DFT results

crystal; symmetry; case; functional; remark; result; measured
In2Al3As2Sb3; R3m; -4.5% biaxial strain in the (0001) plane, other dimensions held; DFT (r2SCAN); -; "energy relative to the unstrained cell 56.82 meV/atom; mean in-plane stress, positive in tension -7.665 GPa"; -
BiYO3; R-3; -; DFT (LDA); -; formation energy -2.7 eV/atom; -
BaO (barium oxide); P63/mmc; started as wurtzite; GW (G0W0 from PBEsol); -; theoretical band gap 3.4 eV; BaO (Fm-3m): band gap 4.2 eV (single crystal)
BaZnTe2O7; Ama2; at 5 GPa; SevenNet-l3i5 (machine-learned potential); -; volume 14 Å³/atom; BaZnTe2O7 (Ama2) at ambient pressure: volume 14.12 Å³/atom (296 K, diffraction)
SrMg2PAs; I4mm; -; DFT (r2SCAN); -; hole mass (harmonic mean over directions) 0.470 m_e; -
Ba2CuO3; Immm; +1% uniaxial strain along [001], other dimensions held; DFT-PBEsol; without LO-TO splitting; highest zone-center phonon 454 cm-1; -
Rb2InBiI6; R3; at 4 GPa; optB88-vdW; -; lowest optical phonon at the zone centre (negative if imaginary) 19.21 cm⁻¹; -
ordered Sc0.25In0.25Al0.5N; R-3m; at 2.5 GPa; DD-RSH-CAM; -; theoretical smallest direct gap 4.068 eV; -